Simulation summary

| Crystal | Space group | Case | measured | Method | Remark | Calculated band-gap energy [eV] |
|---|---|---|---|---|---|---|
| RuB<sub>2</sub> (ruthenium boride) | Pmmn | - | band gap 0 eV (a metal, no gap) | optB88-vdW | - | 0.00 |
| CdSnS<sub>2</sub> (cadmium tin sulfide) | P4mm | - | - | HSE06 | - | 0.00 |
| Cd2SSe | Pm | - | - | HSEsol | - | 1.54 |
| Ti3NbB4 | Pm | - | - | PBE | - | 0.00 |
| PHF<sub>2</sub> | P2<sub>1</sub>2<sub>1</sub>2<sub>1</sub> | under 3 GPa pressure | - | LDA | - | 2.41 |
| KScZr2O6 | Pmm2 | - | - | r2SCAN | - | 4.14 |
| TiSiC<sub>2</sub> | P6<sub>3</sub>mc | in the unit cell of ZrSiC<sub>2</sub> | - | PBEsol | - | 1.14 |
| Ge<sub>5</sub>Si<sub>3</sub> | P3m1 | under 4 GPa pressure | - | HSE06 | - | 0.79 |
| AlTaO<sub>4</sub> (aluminum tantalum oxide) | P2<sub>1</sub> | - | - | HSE06@PBE | - | 4.84 |
| Ge3SSeTe | Cm | +1.6% uniaxial strain along [001] | - | HSE06@PBE | - | 0.27 |
| NaCrO<sub>2</sub> (sodium chromium oxide) | C2/m | - | - | HSE03 | - | 4.28 |
| Au<sub>2</sub>Al<sub>2</sub>Se<sub>3</sub>Te | C2 | - | - | mBJ | - | 1.50 |
| MnZnTe2 | R3m | on the lattice of CoZnTe2 | unstrained MnZnTe2 (alloy, F-43m): optical gap 2.0 eV (UV-vis-NIR absorption edge) | LDA | - | 0.00 |
| ZrSSe | P-3m1 | - | band gap 1.46 eV (single crystal, n-type, approximate) | r2SCAN+rVV10 | - | 0.91 |
| GeBiGaSe4 | I-4m2 | on the lattice of GeBiSbSe4 | - | PBE | doubtful: the gap is so narrow that the bands may be crossed or inverted | 0.04 |
| WMoS4 | P-6m2 | - | WMoS4 (alloy, P63/mmc): band gap 1.4 eV (photoluminescence at ambient conditions) | vdW-DF-cx | - | 0.90 |